[G0W0 with spin-orbit coupling] Ga4AlSb5 (space group R3m): calculated electronic band gap = 0.70 eV [experiment: Al0.2Ga0.8Sb (alloy, F-43m): band gap = 0.94 eV (300 K, cast ingot, p-type 8.6e17 to 2.8e18 cm-3, optical)]
[r²SCAN] tetragonal PbTb2Te (space group I4_1/amd, #141): lowest formation energy of an A_B + B_A antisite defect pair = 0.31 eV
[r²SCAN] hexagonal PdCa2Ge3 (space group P6/mmm, #191): calculated electronic band gap = 0.00 eV
[r2SCAN+rVV10] rhombohedral InYTe3 (space group R3m, #160): density ρ = 5.52 g/cm³, ΔE vs. competing phases = 20 meV/atom, E_coh = 3.93 eV/atom
[r2SCAN+rVV10] tetragonal Ga2TeSe2 (space group I4_1md, #109), (100) surface plane: γ_surf = 0.61 J/m^2
[HSE06+TS (on r2SCAN+U+rVV10's structures)] monoclinic VInTe2O8 (space group P2_1/c, #14), scheme: MBD-FI, parts: layers: HSE06 exfoliation energy E_exf with TS dispersion correction = 31.0 meV Å⁻²
[DFT-LDA] tetragonal AlAg5Mg2 (space group P4/mmm, #123): B_0 = 106 GPa
[r2SCAN (on a learned potential's structures, which DFT didn't relax again where its forces were small, with any size correction from that potential's own relaxations)] tetragonal Hf3GeO8 (space group I-42m, #121): activation barrier for interstitial hydrogen migration in three dimensions = 1.037 eV
[r²SCAN] Ba24Cr7MoO48 (space group Cm): density ρ = 4.62 g/cm³, ΔE vs. competing phases = 24 meV/atom, E_coh = 5.34 eV/atom
[r²SCAN] orthorhombic Fe4Tc (space group Fmmm, #69), (015) surface plane: γ_surf = 2.57 J/m^2
[HSE] monoclinic CoYBa2O5 (space group P2_1/c, #14): maximum magnetic moment on an individual atom = 2.85 μB, magnetic polarization J = 0.00 T, energy of the lowest non-ferromagnetic order relative to the ferromagnetic state = -2 meV per magnetic atom
[r²SCAN] monoclinic ZrAl12Sr7O24Se2 (space group Cm, #8): E_form = -3.15 eV/atom
[r2SCAN+rVV10] hexagonal Ba5As3O12F (space group P6_3/m, #176), (0001) surface plane: electron affinity χ from a semilocal functional = 0.74 eV, semilocal IP = 5.76 eV
[r2SCAN+rVV10] Ca2PtN2 (space group Immm): E_form = -0.76 eV/atom
[r2SCANh] wurtzite-derived zinc titanium nitride: mean atomic volume = 11.9 A^3/atom
[r²SCAN] trigonal HfLaSbO6 (space group P312, #149), (0001) surface plane (remark: about 2.1 eV more on a face of like energy): electron affinity χ from a semilocal functional = 1.27 eV, semilocal IP = 5.43 eV
[r2SCAN+rVV10] face-centered cubic nickel, (111) surface plane, spin-unpolarized: γ_surf = 2.65 J/m^2 [experiment: Ni (Fm-3m): mean surface energy = 2.28 J/m² (solid-vapor surface)]
[r2SCAN+rVV10] stannite-type SnHgCu2Se4: A({001})/A_total from the Wulff construction = 21 %
[r²SCAN] Sc4Pd2In5 (space group P2/m): mean atomic volume = 21.3 A^3/atom
[r²SCAN] orthorhombic Cd4SrGe2 (space group Cmmm, #65): E_form = -0.26 eV/atom
[r²SCAN] orthorhombic IrNbSi (space group Pnma, #62): shear elastic modulus = 134 GPa, E-modulus = 343 GPa
[r²SCAN] L12 Cu3Pd, (111) surface plane: r²SCAN adsorption energy of H2O = -0.33 eV, r²SCAN adsorption energy of NH3 = -0.69 eV, ΔE_ad(H2O) − ΔE_ad(NH3) from DFT with r²SCAN = 0.36 eV
[r²SCAN] LaNi2Si2 (space group I4/mmm): shear elastic modulus = 64 GPa, E-modulus = 164 GPa
[r²SCAN] La5Sn4 (space group Pnma): mean atomic volume = 33.7 A^3/atom [experiment: volume = 32.83 Å³/atom (diffraction)]
[r²SCAN] rhombohedral Al2Fe8Si (space group R-3m, #166): magnetic moment = 1.70 μB per atom
[r2SCAN+rVV10] hexagonal Rb3OI (space group P6_3/mmc, #194): mean atomic volume = 34.2 A^3/atom
[r²SCAN] HfZr2 (space group P6/mmm), (10-12) surface: γ_surf = 2.08 J/m^2
[the study of doping limits (r2SCAN, against HSE06's band edges)] tetragonal BeAg2SiSe4 (space group I-4, #82): E_CBM − E_pin for n-type doping = 1.15 eV, p-type Fermi-level pinning energy above the valence-band maximum = 0.04 eV
[the study of a molecule's splitting in DFT (r2SCAN, on a path from the gas that only a learned potential relaxed)] Ca3Ni4Ge4 (space group I-43m), (310) surface (remark: on the NiGe side of (310)): r²SCAN barrier height E_b for dissociative chemisorption of gaseous H2 = 0 eV
[r²SCAN] orthorhombic GaMn2B2 (space group Cmmm, #65): mean atomic volume = 9.9 A^3/atom
[the study of a defect (r2SCAN, against HSE06's band edges)] In3GaO6 (space group Ia-3), interstitial P: defect formation energy at mid-gap under the most favorable growth conditions = 0.17 eV, energy to form the interstitial from its elemental reservoir at a mid-gap Fermi level = -1.23 eV
[r²SCAN] hexagonal ZnNiCe (space group P-62m, #189), (20-21) surface plane: γ_surf = 1.15 J/m^2